PbMgCs<sub>2</sub>Se<sub>4</sub> in I-42m | MS-B86bl (remark: doubtful) | mean electron mass: 1.73 electron masses
CrIr3 in Pm-3m | WC | net moment: 0.29 μB per atom
LiRbO in P4/nmm | DFT-LDA (remark: doubtful: it relaxed to a cell whose proportions differ from the given one's by over 8%) | volume: 14.3 Å³ per atom [expt.: LiRbO (Pnma): volume = 17.11 Å³/atom (diffraction)]
TaAgNiCu in I-4m2, on the lattice of TaRhNiCu | HSE06 hybrid DFT | density of states within about 0.2 eV of the Fermi level: 0.296 states/eV per atom | spin polarisation near the Fermi level: 16.66 % | largest spin moment on one atom: 0.504 μB